At the r²SCAN level, NiPtV in No. 44 shows a volume of 12.8 Å³/atom.
According to r2SCAN+U, Ca4MnO5 in No. 12 has a volume of 13.2 Å³/atom.
At the r2SCAN+rVV10 level, Ba2Cu2H5Br in P63/mmc shows a volume of 18.3 Å³/atom.
At the r²SCAN level, BMn3NiY in No. 191 shows a volume of 14.4 Å³/atom.
At the GGA-PBE level, Nb5ReRu4 in No. 166 shows a volume of 16.1 Å³/atom.
At the r2SCAN+U level, LiFe3O5 in P21 shows a volume of 13.1 Å³/atom.
According to GGA-PBE, CsGdS2 in No. 166 has a volume of 30.1 Å³/atom. Measurements on it find a volume of 29.41 Å³/atom (293 K, diffraction).
At the r²SCAN level, FeNa2S4Si in No. 82 shows a volume of 22.3 Å³/atom.
According to r²SCAN, CaIr4B4 in P42/n has a volume of 12.7 Å³/atom.
According to GGA-PBE, K2Ni3Te4 in No. 69 has a volume of 29.0 Å³/atom.
According to r²SCAN, CuNiO4Sr2 in No. 123 has a volume of 12.9 Å³/atom.
At the r2SCAN+rVV10 level, Bi2Sr3Te3 in No. 31 shows a volume of 36.8 Å³/atom.
At the r²SCAN level, Cu3GeO5 in No. 10 shows a volume of 10.3 Å³/atom.
According to r²SCAN, H7Ta9 in No. 44 has a volume of 11.2 Å³/atom.
At the r2SCAN+D4 level, As2H3I4N in No. 1 shows a volume of 28.3 Å³/atom.
According to r²SCAN, scheelite-type barium tungsten oxide has a volume of 16.8 Å³/atom.
At the r²SCAN level, NaHfI5 in P-1 shows a volume of 42.0 Å³/atom.
According to r²SCAN, MgInAlF6 in F-43m has a volume of 13.0 Å³/atom.
According to r²SCAN, AgMg5 in No. 189 (spin-paired calculation) has a volume of 20.6 Å³/atom.
According to HSEsol, BaLiSb in No. 109 has a volume of 31.0 Å³/atom. As measured, BaLiSb (P63/mmc) has a volume of 31.22 Å³/atom (293 K, diffraction).
According to r2SCAN+U+rVV10, CuNiBr4 in P21 has a volume of 23.9 Å³/atom.
At the r²SCAN level, Be17Mn2 in No. 12 shows a volume of 8.5 Å³/atom.
According to GGA-PBE, dipotassium hexachloropalladate in No. 225 has a volume of 27.6 Å³/atom. As measured, it has a volume of 24.86 Å³/atom (diffraction).
At the r²SCAN level, K4Te2(CO3) in P-3m1 shows a volume of 27.1 Å³/atom.